When YGe2 (Cc (tetragonal), I41/amd) is measured, the band gap is 0 eV (a metal, no gap). According to revTPSS, YGe2 (P6/mmm) has a calculated electronic band gap of 0.00 eV.
According to HSE06@PBE, a sheet of TlGaTe2 (+1.5% uniaxial strain in its plane, at right angles to a shortest lattice vector, other dimensions held) has a calculated electronic band gap of 1.23 eV.
At the LDA level, Si2GeSn (Pmm2) (+4.5% shear strain between [100] and [001]) shows a calculated electronic band gap of 0.00 eV.
As measured, Ba2BiTaO6 (R-3) has a band gap of 3.2 eV (film, 40 nm, optical absorption). At the HSE06@PBE level, cubic double perovskite Ba2BiTaO6 shows a calculated electronic band gap of 3.85 eV.
According to RPBE, InGa2AlO6 (Cm) has a calculated electronic band gap of 2.15 eV.
According to revPBE, CaCuS2 (P4/mmm) has a calculated electronic band gap of 0.00 eV.
Experiment gives MoN (phase not stated) a band gap of 0 eV (a metal, no gap). According to PW91, molybdenum mononitride (P-62m) has a calculated electronic band gap of 0.00 eV.
Measurements on Ga0.6In0.4As (alloy, F-43m) find a band gap of 0.9 eV (polycrystal, direct, n-type, extrapolated to 0 K, optical absorption). According to AM05, In2Ga3As5 (R3m) has a calculated electronic band gap of 0.00 eV.
At the PBE level, Ta3As5 (Pmmm) (at 4 GPa) shows a calculated electronic band gap of 0.00 eV.
According to HSE06@PBE, Bi2OTe2 (P4/nmm) has a calculated electronic band gap of 0.72 eV.
As measured, AlP (F-43m) has a band gap of 2.45 eV (zincblende, 298 K, indirect). At the HSE06@PBE level, zinc blende aluminum monophosphide shows a calculated electronic band gap of 2.30 eV.
According to HSE06@PBE, ZnSnO2 (I4mm) has a calculated electronic band gap of 2.05 eV.